[DFT (PBE)] Li2TiWO6 [R3], in the Li2HfWO6 lattice: mean NN distance = 1.908 Å, mean distance d_avg of the 6 nearest atoms from the Ti site = 2.037 Å
[AM05] Sr2BiNbO6 [Amm2]: effective mass of electrons = 2.07 m₀
[PET-OMat-S (machine-learned potential)] NiCoIn [P6_3/mmc]: cell volume per atom = 14.0 Å³ per atom
[PBE+U] Zn2BiCo3O8 [R-3m]: max. atomic spin moment m_s = 2.570 μB
[PET-OMat-S (machine-learned potential)] TiNbCN [P3m1]: E_form = -0.75 eV atom⁻¹
[WC] yuanjiangite (AuSn): electronic density of states near the Fermi level (within about 0.2 eV) = 0.326 states/eV per atom, average Fermi velocity = 11.45 10⁵ m/s
[r2SCAN meta-GGA] zincblende CdTe [F-43m]: cell volume per atom = 35.3 Å³ per atom; vs experimental value: volume = 34.01 Å³/atom (diffraction)
[RPBE] HfZrTiSe6, 2D form, both in-plane lattice constants changed by +1.5%: EA = 5.18 eV
[HSE06@PBE] Li2NbSbO6 [R3], R3 ordered phase, 46% dissimilar pairs: calculated bandgap = 4.93 eV
[DFT-LDA] LiAsSe2 [Cm]: harmonic average of the effective mass of holes over crystal directions = 0.270 m₀
[PBEsol+D3] AlInN2 [P2/m], P2/m order with 67% unlike pairs (remark: doubtful: it includes the strain energy of another functional's geometry): configurational energy relative to the ordered Pm structure containing 44% unlike pairs = 122.8 meV atom⁻¹
[DFT (PBEsol)] ZnN2H4Se [P21], on the lattice of ZnN2H4Te (remark: without LO-TO splitting): highest-frequency Γ mode without LO–TO splitting = 3357 cm⁻¹
[MACE-MPA-0 (machine-learned potential)] Ti3Co3Ge2Si [P-6], uniaxial strain ∥ [1-100]: +3.6%: energy difference ΔE with respect to the unstrained lattice = 7.437 meV atom⁻¹, uniaxial normal stress (compression negative) = 4.735 GPa
[DFT (PBE)] Fe [Im-3m]: magnetic moment = 1.99 μB per atom; vs experimental value: saturation moment per atom = 2.22 μB (magnetization)
[GFN1-xTB (tight binding)] W3HfS8 [P-6m2], (0001) plane strained biaxially by -3%, remaining dimensions unchanged: energy difference ΔE with respect to the unstrained lattice = 23.30 meV atom⁻¹, mean in-plane normal stress in the tension-positive convention = -7.301 GPa
[DFT (PBE)] PtAu [P-6m2] (remark: without LO-TO splitting): highest-frequency Γ mode without LO–TO splitting = 151 cm⁻¹
[PET-MAD-S 1.6 (machine-learned potential)] Si6CGe5 [P3m1], biaxial ε_∥ = -3%, (0001) plane: energy difference ΔE with respect to the unstrained lattice = 22.96 meV atom⁻¹, mean in-plane normal stress in the tension-positive convention = -6.526 GPa
[r2SCAN meta-GGA] ordered HgS0.5Se0.5 [Cm] (remark: doubtful): E_form = -0.21 eV atom⁻¹
[PBE+D3(BJ)] orthorhombic ZnSiN2 [Pna2_1], uniaxial strain ∥ [010]: +1.5%: cell volume per atom = 10.4 Å³ per atom
[r2SCAN meta-GGA] Hf3GeO8 [P-4m2]: effective mass of electrons = 0.39 m₀
[PBEsol0] LaBiIn2O6 [P-3m1], biaxial ε_∥ = -2.4%, (0001) plane: calculated minimum direct band gap = 4.235 eV
[DFT (PBE)] Ru2Co2Cu3Al7 [P4mm], at 6 GPa: cell volume per atom = 12.5 Å³ per atom
[DFT-LDA] WSSe [Cm], biaxial ε_∥ = +0.8%, (100) plane: harmonic average of the effective mass of holes over crystal directions = 0.701 m₀
[PET-OMat-S (machine-learned potential)] BaAl2 [Fd-3m]: modulus of rigidity (Hill average) = 37.94 GPa, Young's modulus E in the Hill approximation = 88.01 GPa, elastic stiffness constant C11 = 92.08 GPa, elastic stiffness constant C12 = 18.66 GPa, elastic stiffness constant C44 = 38.78 GPa, Poisson's ratio from the Hill-averaged bulk and shear moduli = 0.160